Simulation summary

MgZn3Sn2O8 (space group Imm2), neutral Zn vacancy (6-fold site), 28-atom cell | HISS | calculated max. energy gap near EF 1.919 eV | calculated HOMO-LUMO gap 0.372 eV | max. atomic spin moment ms 0.551 Bohr magnetons
tetragonal In2S2Se (space group I41md, tetragonal), S-site Po (Po_S), 1-in-16 replacement | DFT-HSE06 | calculated max. energy gap near EF 2.373 eV | calculated HOMO-LUMO gap 2.373 eV
tetragonal CdHgGeSe4 (space group I-4, tetragonal), neutral Hg vacancy (V_Hg), 35-atom supercell | DFT-PBEsol | calculated max. energy gap near EF 0.448 eV | calculated HOMO-LUMO gap 0.173 eV
Li2TiF6 (space group P42/mnm), O substituting for F (site 1 of 2), 8.33% O | SCAN+rVV10 (remark: doubtful) | calculated max. energy gap near EF 1.935 eV
CsSc3Cu2Te6 (space group C2/m) | DFT-HSE06 | calculated max. energy gap near EF 0.756 eV | calculated HOMO-LUMO gap 0.756 eV
orthorhombic ordered In0.125Ga0.875P (space group Amm2, orthorhombic) | r2SCAN+D4 | calculated max. energy gap near EF 1.805 eV | calculated HOMO-LUMO gap 1.805 eV
InGa7P2As6 (space group Cmm2), Bi substituting for As (site 3 of 3), 1 in 12 | DFT-r2SCAN | calculated max. energy gap near EF 0.700 eV | calculated HOMO-LUMO gap 0.700 eV
orthorhombic ordered Mg0.5Cd0.5Te (space group Pmc21, orthorhombic), Te-site Se (Se_Te) (site 1 of 2), 12.5% Se-doped | evGW@r2SCAN | calculated max. energy gap near EF 2.443 eV | calculated HOMO-LUMO gap 2.443 eV
triclinic K2LiBO3 (space group P1, triclinic), O-site P (P_O) (site 3 of 3), 1-in-18 replacement | B1WC | calculated max. energy gap near EF 2.135 eV | calculated HOMO-LUMO gap 2.125 eV | total magnetic moment per cell 1 Bohr magnetons | max. atomic spin moment ms 0.334 Bohr magnetons
rhombohedral CaSnN2 (space group R-3m, rhombohedral), neutral Sn vacancy (V_Sn), 28-atom supercell | r2SCAN+D3(BJ) | calculated max. energy gap near EF 1.406 eV | calculated HOMO-LUMO gap 0.000 eV [lab value: undoped CaSnN2 (R-3m): band gap 2.3 eV (UV-vis diffuse reflectance)]
orthorhombic Y2Se2Te (space group Immm, orthorhombic), Te-site P (P_Te), 1-in-7 replacement | GW (G₀W₀@r2SCAN) (remark: doubtful) | calculated max. energy gap near EF 1.343 eV
monoclinic CaAl2O4 (space group P21/m, monoclinic), Al-site Pb (Pb_Al) (site 1 of 2), 1-in-8 replacement | DFT (LDA) (remark: doubtful) | calculated max. energy gap near EF 1.811 eV
monoclinic SbSe2 (space group C2/m, monoclinic) | HSE06+D3(BJ) | calculated max. energy gap near EF 1.244 eV | calculated HOMO-LUMO gap 1.244 eV
CrPO5, N substituting for P in a sheet, 1 in 4 | r2SCAN+rVV10 | calculated max. energy gap near EF 1.845 eV | calculated HOMO-LUMO gap 1.845 eV
orthorhombic ordered Cd0.75Zn0.25Se0.5Te0.5 (space group Pmm2, orthorhombic), neutral Te vacancy (V_Te) (next to 2 Cd and 2 Zn), 32-atom supercell | DFT-HSE06 | calculated max. energy gap near EF 1.545 eV | calculated HOMO-LUMO gap 1.545 eV
B-V2O5 (space group C2/c), Ir substituting for V, 1 in 8 | BLYP (remark: doubtful) | calculated max. energy gap near EF 0.400 eV [lab value: undoped V2O5 (orthorhombic Pmmn): optical gap 2.08 eV (powder, 300 K, UV-vis diffuse reflectance)]
chalcopyrite ZnSiP2 (space group I-42d, tetragonal), Zn-site Pb (Pb_Zn), 1-in-8 replacement | DFT-HSE06 (remark: doubtful) | calculated max. energy gap near EF 0.499 eV | total magnetic moment per cell 0.000 Bohr magnetons [lab value: ZnSiP2 (chalcopyrite, I-42d): band gap 2.1 eV (earlier experiments on single crystals)]
Cd3Zn5S5Se3 (space group Pm), Bi substituting for Zn (site 3 of 5), 1 in 10 | DFT-HSE06 | calculated max. energy gap near EF 0.956 eV | calculated HOMO-LUMO gap 0.525 eV | total magnetic moment per cell 1 Bohr magnetons | max. atomic spin moment ms 0.316 Bohr magnetons
chalcopyrite CuGaSe2, Se-site O (O_Se), 1-in-20 replacement | r2SCAN+D3(BJ) | calculated max. energy gap near EF 0.578 eV | calculated HOMO-LUMO gap 0.578 eV [lab value: undoped CuGaSe2 (I-42d): band gap 1.6 eV]
monoclinic InVO4 (space group C2/m, monoclinic), vanadium-site Hf (Hf_V) (site 1 of 2), 1-in-4 replacement | DD-RSH-CAM | calculated max. energy gap near EF 3.650 eV | calculated HOMO-LUMO gap 3.650 eV | total magnetic moment per cell 1 Bohr magnetons | max. atomic spin moment ms 0.552 Bohr magnetons
orthorhombic In4NP3 (space group Pmm2, orthorhombic), neutral N-on-P antisite defect (N_P) (site 2 of 2), 32-atom supercell | LC-ωPBE+SOC (remark: doubtful) | calculated max. energy gap near EF 4.554 eV | calculated HOMO-LUMO gap 4.554 eV
trigonal ordered Sn0.8Ge0.2S0.8Se1.2 (space group P3m1, trigonal), neutral Se-on-Sn antisite defect (Se_Sn) (site 2 of 4), 45-atom supercell | HSE06+D3(BJ) | calculated max. energy gap near EF 0.808 eV | calculated HOMO-LUMO gap 0.808 eV
2H β-GaSe, Se-site Co (Co_Se), 1-in-16 replacement | DD-RSH-CAM (remark: doubtful: the moment doesn't fit the electron count, so bands are partly filled on this k-mesh) | calculated max. energy gap near EF 0.469 eV | calculated HOMO-LUMO gap 0.000 eV | total magnetic moment per cell 1.5 Bohr magnetons | max. atomic spin moment ms 2.004 Bohr magnetons [lab value: undoped GaSe (P63/mmc): band gap 2.0 eV]
cubic MoO2 (space group Fm-3m, cubic), O-site F (F_O), 1-in-32 replacement | r2SCAN-L | calculated max. energy gap near EF 0.912 eV | calculated HOMO-LUMO gap 0.000 eV